Calculated properties

## hexagonal intermetallic Pr3FeNi7Al in P63/mmc, no. 194
GGA-PBE results
volume per atom: 15.9 Å³/atom

## orthorhombic SnSi3CGe3 in Pmm2, no. 25
PET-OMAD-S (machine-learned potential) results
volume per atom: 19.1 Å³/atom

## fluorite-type NiSi2, -2.4% uniaxial strain along [001]
PET-OMAD-S (machine-learned potential) results
volume per atom: 13.0 Å³/atom
measured: unstrained NiSi2 (Fm-3m): volume = 13.17 Å³/atom (diffraction)

## rock-salt InN in Fm-3m, no. 225
LAK results
volume per atom: 13.0 Å³/atom
measured: InN (P63mc): volume = 15.39 Å³/atom (diffraction)

## thiospinel CoNi2S4 in Fd-3m, -2% biaxial strain in the (100) plane
PET-MAD-S 1.6 (machine-learned potential) results
volume per atom: 14.2 Å³/atom

## monoclinic Al5Co2MnPtCu in Pm, no. 6
PET-OMat-S (machine-learned potential) results
volume per atom: 12.8 Å³/atom

## tetragonal CdAs2 (cadmium arsenide) in I4122, no. 98
r²SCAN results
volume per atom: 25.3 Å³/atom

## tetragonal SrAg2Si2 (strontium silver silicide) in I4/mmm, no. 139, +1% biaxial strain in the (001) plane
PET-MAD-S 1.6 (machine-learned potential) results
volume per atom: 20.5 Å³/atom
measured: unstrained SrAg2Si2 (I4/mmm): volume = 20.11 Å³/atom (diffraction)

## hexagonal VN (vanadium nitride) in P63/mmc, no. 194
GFN1-xTB (tight binding) results
volume per atom: 7.7 Å³/atom
measured: VN (Fm-3m): volume = 8.77 Å³/atom (diffraction)

## trigonal Na2PbGeO4 in P-3m1, no. 164, at 4 GPa
DFT-LDA results
volume per atom: 14.7 Å³/atom

## TiMoN2 in P-3m1, +1% biaxial strain in the (0001) plane
DFT-LDA results
volume per atom: 9.6 Å³/atom

## tetragonal IrCoNiSi6 (iridium cobalt nickel silicide) in I4mm, no. 107, at 6 GPa
GGA-PBEsol results
volume per atom: 13.1 Å³/atom

## Ba3ZrTi2O9 in P-3m1
SevenNet-0+D3(BJ) (machine-learned potential) results
volume per atom: 13.6 Å³/atom

## tetragonal intermetallic RuPdZnPb in P4mm, no. 99
PET-MAD-S 1.6 (machine-learned potential) results
volume per atom: 16.3 Å³/atom

## DyTiSi in P4/nmm
GGA-PBE results
volume per atom: 20.8 Å³/atom

## Co3NiSi8 in R-3m
PET-OMat-S (machine-learned potential) results
volume per atom: 12.9 Å³/atom

## KCl (potassium chloride)
GGA-PBEsol results
volume per atom: 30.5 Å³/atom
measured: volume = 30.94 Å³/atom (diffraction)

## TaVS5 in Pmm2
optB88-vdW results
volume per atom: 24.5 Å³/atom

## ε-FeSi in P213, no. 198, at 16 GPa
PET-OMAD-S (machine-learned potential) results
volume per atom: 10.0 Å³/atom

## orthorhombic intermetallic Pb3Ga5 in C222, no. 21
GGA-PBEsol results
volume per atom: 23.1 Å³/atom

## Sr2CaMoO6 in Fm-3m
GGA-PBE results
volume per atom: 14.3 Å³/atom
measured: Sr2CaMoO6 (P21/c): volume = 13.79 Å³/atom (diffraction)

## Ni
r²SCAN results
volume per atom: 10.5 Å³/atom
measured: volume = 10.94 Å³/atom (diffraction)

## tetragonal Al2AsSb in P-4m2, no. 115
GGA-PBEsol results
volume per atom: 25.9 Å³/atom

## monoclinic GeSi2O6 in C2, no. 5, -1.6% biaxial strain in the (001) plane
PET-OMAD-S (machine-learned potential) results
volume per atom: 12.7 Å³/atom